Simulation summary

[WC] alpha-LiGaO2 (space group R-3m): theoretical widest gap near the Fermi level = 3.996 eV, theoretical gap between filled and empty levels = 3.996 eV [lab value: LiGaO2 (Pna21): band gap 5.6 eV (powder, optical band gap)]
[SevenNet-l3i5 (machine-learned potential)] Al4CuTi(010) surface (space group Amm2, #38), film 3.9 angstroms in thickness: surface energy = 1.28 J/m2
[DFT-r2SCAN] CGeSi2 (space group P6_3mc, #186): density of states within about 0.4 eV of the Fermi level = 0.138 states/eV per atom
[LAK] CuNi3 (space group C2/m, #12): magnetic moment = 0.54 μB/atom
[PET-OMat-S+D3(BJ) (machine-learned potential)] cubic indium mononitride: bulk modulus = 126 GPa [lab value: InN (wurtzite, P63mc): bulk modulus 144 GPa (X-ray diffraction)]
[DFT-PBE] Pb2SSe (space group R-3m): theoretical smallest direct gap = 0.466 eV [lab value: PbS0.5Se0.5 (alloy, Fm-3m): band gap 0.33 eV (300 K)]
[PET-MAD-S 1.6 (machine-learned potential)] CuHfZr(100) surface (space group I4mm, #107), film 4.7 angstroms in thickness: surface energy = 2.09 J/m2
[PBE+D3(BJ)] Hf2SSe5Zr (space group Cm, #8): bulk modulus = 36 GPa